Simulation summary

| Crystal | Space group | experiment | Functional | Mean atomic volume [Å³ per atom] |
|---|---|---|---|---|
| Nb3Au | Pm-3n | volume = 17.66 Å³/atom (diffraction) | r2SCAN+D3 | 17.5 |
| Au3 Y1 | No. 59 | - | PBEsol | 19.1 |